cobalt nickel magnesium nitride Co₂NiMgN [P4/mmm, No. 123] by LDA => net spin moment 0.26 μ_B/atom
Zr-V-Ru compound Zr₃VRu₄ [Im3̄m, No. 229] by PBEsol => net spin moment 0.07 μ_B/atom
Ba₂Cu₂MnO₂Se₂ [I4/mmm, No. 139] by r2SCAN => net spin moment 0.55 μ_B/atom
Ta-Co compound Ta₅Co [P2/m, No. 10] by PBEsol (remark: doubtful: it relaxed to a cell whose proportions differ from the given one's by over 8%) => net spin moment 0.09 μ_B/atom
MnSn4 [Fmmm] by optB86b-vdW => net spin moment 0.00 μ_B/atom
HfV₂S₄Se₂ [P3̄m1, No. 164] by HSE06+SOC => net spin moment 0.22 μ_B/atom
Fe-Al compound Fe₇Al₂ [P3̄m1, No. 164], +3.6% biaxial strain in the (0001) plane, other dimensions held by r2SCAN => net spin moment 1.99 μ_B/atom
Fe8Co2SnGe [I4/mmm] by LDA => net spin moment 1.70 μ_B/atom
Fe-Cu compound FeCu₃ [P4/mmm, No. 123] by HSE06 => net spin moment 0.00 μ_B/atom
Ba2MgReO6 [Fm-3m] by PBEsol => net spin moment 0.06 μ_B/atom [expt.: saturation moment per atom = 0.0307 μB (2 K, magnetometry at 7 T along the easy [110] axis)]
MgMnCo4Au2N2 [I4/mmm] by PBEsol => net spin moment 0.71 μ_B/atom
scandium niobium vanadium silicide Sc₂NbVSi₂ [P4̄m2, No. 115] by WC (remark: doubtful) => net spin moment 0.04 μ_B/atom
Co-Cu-Pd compound CoCuPd₈ [Cmmm, No. 65], at 3 GPa by r2SCAN => net spin moment 0.46 μ_B/atom
MoVS₂Se₂ [P3m1, No. 156] by optB86b-vdW => net spin moment 0.13 μ_B/atom
barium iridium zinc oxide Ba₂IrZnO₆ [Fm3̄m, No. 225], +2% biaxial strain in the (001) plane by r2SCAN (remark: not the ground state) => net spin moment 0.30 μ_B/atom
L12 Mn₃Ge [Pm3̄m, No. 221], -2% biaxial strain in the (001) plane by HSE06 => net spin moment 3.20 μ_B/atom [expt.: unstrained Mn3Ge (D0_22, I4/mmm): saturation moment per atom = 0.23 μB (298 K, composition Mn3.4Ge)]
iron lead germanide Fe₃PbGe₂ [P6̄m2, No. 187] by r2SCAN+rVV10 => net spin moment 1.23 μ_B/atom
cobalt platinum nitride Co₃PtN [Pm3̄m, No. 221], -2% biaxial strain in the (001) plane by LDA => net spin moment 0.99 μ_B/atom
Fe-Co-Ni compound FeCoNi₂ [P4/mmm, No. 123] by WC => net spin moment 1.38 μ_B/atom
Mn₂GaC MAX phase by r2SCAN => net spin moment 1.22 μ_B/atom
VCo2Ga [Fm-3m] by LDA => net spin moment 0.48 μ_B/atom [expt.: saturation moment per atom = 0.48 μB (L2_1 Heusler)]
CaLa2CrO6 [R-3] by r2SCAN+rVV10 => net spin moment 0.20 μ_B/atom
nickel iron zinc nitride NiFe₂ZnN [P4/mmm, No. 123] by r2SCAN+SOC => net spin moment 1.01 μ_B/atom
Ti-Nb-Co compound Ti₄NbCo₅ [P4/mmm, No. 123] by AM05 => net spin moment 0.13 μ_B/atom
Fe3Zn [Pm-3m] by HISS => net spin moment 2.23 μ_B/atom
Mn2As [P4/nmm] by LDA => net spin moment 1.77 μ_B/atom
zirconium vanadium oxide ZrV₂O [Cmmm, No. 65] by HSE06 (remark: doubtful: it relaxed to a cell whose proportions differ from the given one's by over 8%) => net spin moment 0.29 μ_B/atom
FeIr2 [P-3m1] by LDA => net spin moment 0.72 μ_B/atom
Fe-Ni compound Fe₂Ni [Cmmm, No. 65] by vdW-DF2 => net spin moment 1.89 μ_B/atom
magnesium nickel oxide MgNiO₂ [I4₁/amd, No. 141], +2% biaxial strain in the (001) plane, other dimensions held by PBEsol (remark: not the ground state) => net spin moment 0.45 μ_B/atom
Pd-Ni compound Pd₇Ni [Fm3̄m, No. 225] by TM (remark: doubtful: the run may have ended in a false, metastable or unconverged electronic or spin state) => net spin moment 0.00 μ_B/atom
L10 MnPd [P4/mmm], -2.25% uniaxial strain along [110] by SCAN => net spin moment 0.00 μ_B/atom